Simulation summary

HSE06+D3 gives H6O2ICl (R3m) a computed smallest direct gap of 5.654 eV.
mTASK predicts that Sn3S2Se4 (No. 164) (+3% biaxial strain in the (0001) plane) has a computed smallest direct gap of 2.040 eV.
HSE06 hybrid DFT predicts that InGaN2 (No. 156) (at 6 GPa) has a computed smallest direct gap of 1.619 eV. In the lab, In0.5Ga0.5N (alloy, wurtzite, P63mc) shows a band gap of 1.75 eV (film, 295 K, optical absorption).
r2SCAN meta-GGA predicts that AuMg2GaO4 (No. 121) has a computed smallest direct gap of 0.871 eV.